Simulation summary

Compound  Space group  System  Functional  Remark  Result  experimental value
CoNiGeSi  P21, #4  -  PET-MAD-S 1.6 (machine-learned potential)  -  volume 11.5 Å³/atom  -
KIn2Ga  F-43m, #216  -  SCAN  -  energy of formation -0.04 eV/atom  -
Hf2TaTiO8  Pmm2  -  r²SCAN+rVV10  -  net moment 0.08 μB/atom  -
ReMn5Pt2  P4/mmm, #123  (001) in-plane biaxial strain of +3%, no out-of-plane cell relaxation  DFT-PBE  -  net moment 0.71 μB/atom  -
Lu6ZnGeC2  P4/mmm, #123  constrained to the Lu6ZnSnC2 lattice  revPBE  -  density of states within about 0.2 eV of the Fermi level 0.387 states/eV per atom  -
ordered Ge0.5Si0.5O2  I41md, #109  -  DFT-PBEsol  without LO-TO splitting  top optical phonon 879 cm-1  -
ordered Ga0.75Al0.25P  Amm2, #38  -  DFT-PBE  -  hole mass (harmonic mean over directions) 0.231 m_e  -
Tl2SbBi  P4/mmm, #123  uniaxially strained by -1% along [001]  optB88-vdW  -  density of states within about 0.2 eV of the Fermi level 0.485 states/eV per atom; mean Fermi velocity 6.427 10⁵ m/s  -
Li2Sr6SbAsO12  R-3, #148  -1.6% (11-20) biaxial strain  DFT-r2SCAN  -  energy relative to the unstrained cell 4.571 meV/atom; mean in-plane stress, positive in tension -3.479 GPa  -
RuPdNiSi6  P3m1, #156  -  PET-OMat-S (machine-learned potential)  -  shear modulus (Hill average) 24.11 GPa; Young's modulus (Hill average) 68.44 GPa; elastic constant C11 176.7 GPa; elastic constant C12 118.1 GPa; elastic constant C13 132.5 GPa; elastic constant C33 158.1 GPa  -
NaInTe2  I4/mcm  at 0.5 GPa  DFT-r2SCAN  -  volume 31.1 Å³/atom  NaInTe2 (I4/mcm) at ambient pressure: volume 31.53 Å³/atom (diffraction)
ZrPt3S4Se4  P3m1, #156  -  PBE+D3(BJ)  -  volume 19.7 Å³/atom  -